First-principles data

compound, space group, system, method, result, experiment
chalcopyrite ZnGeN2, -, "temperature: 300, grain: 20", r2SCAN, "r2SCAN Boltzmann-transport lattice thermal conductivity κl along the best-conducting direction at 300 K 69.22 W/m·K; average lattice thermal conductivity κL at 300 K without isotope scattering (Boltzmann transport equation, r2SCAN) 70.05 W/m·K; τ_4ph⁻¹/τ_tot⁻¹ for heat-carrying modes (r2SCAN-BTE, T = 300 K) 3.5 %; phonon mean free path at which the normalized cumulative κL reaches 0.5 (BTE with r2SCAN, T = 300 K) 314.0 nm; lattice thermal conductivity κa at 300 K from r2SCAN BTE calculations 61.57 W/m·K; κ_lat,b (300 K, BTE, r2SCAN) 61.57 W/m·K", -
Fe9Ga2Ge3Te8, P-6m2, -, r2SCAN, K0 32 GPa, -
Ti3Rh2SnO, Fd-3m, -, PBEsol, rigidity modulus 78 GPa; elastic modulus 205 GPa, -
ZnGa2O4, P4122, -, Boltzmann equation in r2SCAN, "proportion of κL due to wave-like phonon tunnelling at 300 K (Boltzmann equation, r2SCAN) 3.80 %; max/min LTC anisotropy at 300 K (DFT-r2SCAN + BTE) 1.08; minimum over directions of the r2SCAN lattice thermal conductivity (LTC) at 300 K 18.0 W/m·K; mean fractional phonon linewidth at T = 300 K from r²SCAN Boltzmann transport calculations 1.73 %; average κL at 300 K (BTE, r2SCAN) 18.48 W/m·K", "ZnGa2O4 (Fd-3m): thermal conductivity 22.1 W/(m K) (single crystal, 295 K, laser flash diffusivity)"
Be3PdTe4, P42/mmc, -, r2SCAN+rVV10, net spin moment 0.0 μB per atom, -
Sr4Bi2O, I4/mmm, -, r2SCAN, K0 42 GPa, -
TaOsSb3, P-4c2, -, r2SCAN, ρ_calc 11.51 g/cc; E_hull (compound itself excluded from the hull) 377 meV/atom; cohesive energy Ec 4.57 eV per atom, -
CsCu2Br3, Cmcm, -, HSE06, computed band gap Eg 3.1 eV, "optical gap 3.89 eV (powder, photoluminescence excitation peak at room temperature)"
Gd2Si2O7, P21/c, -, r2SCAN, TD-DFT optical penetration depth δp at λ = 30.4 nm 14.1 nm; TD-DFT optical penetration depth δp at λ = 58.4 nm 6.9 nm; TD-DFT reflectivity R at λ = 30.4 nm 2.14 %; TD-DFT reflectivity R at λ = 58.4 nm 11.3 %, -
CsKAs, R-3m, -, r2SCAN+rVV10, ρ_calc 3.67 g/cc; E_hull (compound itself excluded from the hull) 26 meV/atom; cohesive energy Ec 2.10 eV per atom, -
BaSeO3, Cc, -, r2SCAN, ρ_calc 5.21 g/cc; E_hull (compound itself excluded from the hull) 75 meV/atom; cohesive energy Ec 4.61 eV per atom, -
MgNi3B2, Cccm, -, r2SCAN, minimum over directions of the r2SCAN phonon-limited resistivity ρ at 300 K 17.27 μΩ-cm, -
PdH, Pbam, -, r2SCAN, ρ_calc 9.56 g/cc; E_hull (compound itself excluded from the hull) 28 meV/atom; cohesive energy Ec 3.30 eV per atom; DOS(EF) 0.21 per eV per atom, PdH (Fm-3m): cohesive energy 3.29 eV per atom
GaCr12N6, R-3, -, PBEsol, ρ_calc 7.18 g/cc; E_hull (compound itself excluded from the hull) 71 meV/atom; DOS(EF) 0.88 per eV per atom, -
CaGe3Se4, P1, -, B3LYP, computed band gap Eg 2.2 eV, -
BaNb2O6, R3m, -, r2SCAN, "maximum thickness-mode coupling k_t² for longitudinal bulk acoustic waves 54.9 %; piezoelectric coefficient e33 along the direction of its maximum 7.52 C m⁻²; max. clamped-film piezoelectric constant e31,f 17.22 C m⁻²; largest g33 over all crystal orientations 116.8 mV m/N; highest thin-film figure of merit for energy harvesting (e31,f²/ε) 147.8 GPa; hydrostatic piezoelectric coefficient dh 20.2 pC/N", -